In experiments on ZnGa2Se4 (I-4), a = 5.496, c = 10.99 Å (defect chalcopyrite, 298 K, structure assignment uncertain).
Task: estimate the r²SCANh result for defect chalcopyrite zinc gallium selenide (No. 82).
Answer: cell parameter a 5.564 Å and lattice parameter c 10.912 Å

As measured, MnB (Pnma) has a = 5.539, b = 2.962, c = 4.127 Å (single crystal, 295 K, single-crystal X-ray diffraction, on the paper's own axes).
Q: What does r²SCAN+D4 give for FeB-type manganese monoboride (No. 62)?
A: The cell parameter a is 5.460 Å, the lattice constant b is 2.950 Å and the lattice parameter c is 4.094 Å.

Experimentally, SiP (Cmc21) has a = 3.526, b = 20.563, c = 13.666 Å (293 K, diffraction, on the paper's own axes).
Q: What does r²SCAN+D3 give for o-silicon phosphide?
A: The cell parameter a is 3.510 Å, the lattice constant b is 20.463 Å and the lattice parameter c is 13.713 Å.

In experiments on La10OSe14 (I41/acd), a = 15.888, c = 21.014 Å (153 K, diffraction).
Q: What does revTPSS give for La10OSe14 (No. 142)?
A: The cell parameter a is 15.926 Å and the lattice parameter c is 21.001 Å.

Q: What does HSE06 give for SnTl2S3 (No. 12)?
A: The cell parameter a is 24.130 Å, the lattice constant b is 3.867 Å, the lattice parameter c is 7.513 Å and the unit-cell angle β is 90.28 deg.

As measured, YPO4 (I41/amd) has a = 6.885, c = 5.982 Å.
Task: estimate the rev-vdW-DF2 result for xenotime yttrium phosphate (No. 141).
Answer: cell parameter a 6.911 Å and lattice parameter c 6.047 Å

When Cs2HgSn3S8 (P212121) is measured, a = 7.667, b = 12.341, c = 17.901 Å (293 K, diffraction, on the paper's own axes).
Task: estimate the r²SCANh result for Cs2HgSn3S8 (P212121).
Answer: cell parameter a 7.774 Å, lattice constant b 12.779 Å and lattice parameter c 18.091 Å

Experiment gives AuGa2 (Fm-3m) a = 6.07 Å (fluorite type (C1)).
Task: estimate the MS2 result for AuGa2 (Fm-3m).
Answer: cell parameter a 6.069 Å

Measurements on AgZr (P4/nmm) find a = 3.47 Å (TiCu type (B11)).
Q: What does optB86b-vdW give for B11 AgZr (No. 129)?
A: The cell parameter a is 3.468 Å and the lattice parameter c is 6.568 Å.

Measurements on SiP2 (Pa-3) find a = 5.704 Å (cubic pyrite-type, powder X-ray diffraction).
Q: What does r²SCAN give for pyrite-type silicon diphosphide (No. 205)?
A: The cell parameter a is 5.724 Å.

Q: What does PBE give for PdCs2Se8 (No. 142)?
A: The cell parameter a is 15.385 Å and the lattice parameter c is 13.560 Å.

When Ru2Ge3 (P-4c2) is measured, a = 5.709 Å (tetragonal Ru2Si3 type, x-ray diffraction).
Task: estimate the RPBE result for Ru2Ge3 (No. 116).
Answer: cell parameter a 5.813 Å and lattice parameter c 9.407 Å

In experiments on Pb (Fm-3m), a = 4.95 Å (polycrystal, 298 K, X-ray powder diffraction).
Q: What does RPBE give for Pb (Fm-3m)?
A: The cell parameter a is 5.109 Å.

Task: estimate the LDA result for LuCd4O10B3 (No. 8).
Answer: cell parameter a 7.805 Å, lattice constant b 15.479 Å, lattice parameter c 3.389 Å and unit-cell angle β 99.40 deg

In the lab, Zn2Ca (Imma) shows a = 4.591, b = 7.337, c = 7.667 Å (on the paper's own axes).
Q: What does OFR2 give for Zn2Ca (No. 74)?
A: The cell parameter a is 4.475 Å, the lattice constant b is 7.243 Å and the lattice parameter c is 7.403 Å.

Q: What does HSE06 give for TlAsS2 (P21/c)?
A: The cell parameter a is 6.318 Å, the lattice constant b is 11.521 Å, the lattice parameter c is 12.925 Å and the unit-cell angle β is 105.00 deg.